Q: What does PBEsol give for LiCa2RuO6 (I4/m, tetragonal)?
A: The volume is 10.8 Å³ per atom.

Task: estimate the PET-OMAD-S (machine-learned potential) result for AgLi2LaBi2 (P-3m1, trigonal).
Answer: volume 23.5 Å³ per atom

Q: What does SevenNet-l3i5 (machine-learned potential) give for CdAlPTe (R3m, rhombohedral)?
A: The volume is 27.1 Å³ per atom.

Q: What does HSE06 give for Ga4SnSb2Te (Fmm2) (+1.6% biaxial strain in the (001) plane)?
A: The volume is 30.0 Å³ per atom.

Task: estimate the HSE06 result for Ca4GeTe2S3 (C2, monoclinic) (-1.6% strain applied along the [100] axis).
Answer: volume 26.5 Å³ per atom

Task: estimate the SevenNet-0 (machine-learned potential) result for CoPt4Ni3 (I4/mmm) (at 4.5 GPa).
Answer: volume 13.1 Å³ per atom

Task: estimate the MACE-MPA-0 (machine-learned potential) result for Pb3ZnS4 (P-43m, cubic).
Answer: volume 31.5 Å³ per atom

Q: What does PET-OMat-S (machine-learned potential) give for KMnCl3 (Pm-3m) (at 2 GPa)?
A: The volume is 24.5 Å³ per atom.

Q: What does PBEsol give for BaZn2As2 (P-3m1) (+1% biaxial strain in the (0001) plane)?
A: The volume is 23.8 Å³ per atom.
In the lab, unstrained BaZn2As2 (Pnma) shows a volume of 23.19 Å³/atom (diffraction).

Q: What does PET-OMAD-S (machine-learned potential) give for Pb2Cd2SnS5 (I4mm, tetragonal)?
A: The volume is 23.1 Å³ per atom.

Q: What does WC give for Li2HfF6 (P-31m, trigonal)?
A: The volume is 11.2 Å³ per atom.
In the lab, it shows a volume of 11.06 Å³/atom (293 K, diffraction).

Q: What does MACE-MPA-0 (machine-learned potential) give for Hf3Ta3In2 (I4mm, tetragonal)?
A: The volume is 20.4 Å³ per atom.

Q: What does r2SCAN give for ZnAg2SnS4 (I222)?
A: The volume is 22.6 Å³ per atom.

Q: What does PET-OMat-S (machine-learned potential) give for VRuCoAl (P4mm, tetragonal)?
A: The volume is 12.8 Å³ per atom.

Q: What does revTPSS give for In3Sn (P63/mmc)?
A: The volume is 25.6 Å³ per atom.

Q: What does HSE06+D3(BJ) give for Hf4Ta4TeSe3 (I4mm)?
A: The volume is 19.3 Å³ per atom.

Q: What does r2SCAN give for SiC2N4 (Pn-3m) (+3% biaxial strain in the (001) plane)?
A: The volume is 20.6 Å³ per atom.

Task: estimate the PBEsol result for 6H-SiC (P6_3mc, hexagonal).
Answer: volume 10.3 Å³ per atom
In experiments on SiC (P63mc), the volume is 10.36 Å³/atom (6-layer polytype, diffraction).

Task: estimate the PBEsol result for wakefieldite (YVO4).
Answer: volume 13.1 Å³ per atom
In experiments on YVO4 (I41/amd), the volume is 13.28 Å³/atom (diffraction).

Q: What does r2SCAN give for TaNbPt4 (P-3m1, trigonal)?
A: The volume is 16.5 Å³ per atom.

Q: What does PBEsol give for RuYF6 (R-3m, rhombohedral)?
A: The volume is 11.5 Å³ per atom.

Task: estimate the PBEsol result for CdAs2 (I4_122, tetragonal) (biaxially strained by +1.6% in the (100) plane).
Answer: volume 24.7 Å³ per atom

Q: What does r2SCAN give for akimotoite (MgSiO3) (R-3) (+3% biaxial strain in the (11-20) plane)?
A: The volume is 9.1 Å³ per atom.
In the lab, unstrained MgSiO3 (R-3) shows a volume of 8.75 Å³/atom (diffraction).

Task: estimate the PBEsol result for Nb15Ga (Pm-3m, cubic).
Answer: volume 17.3 Å³ per atom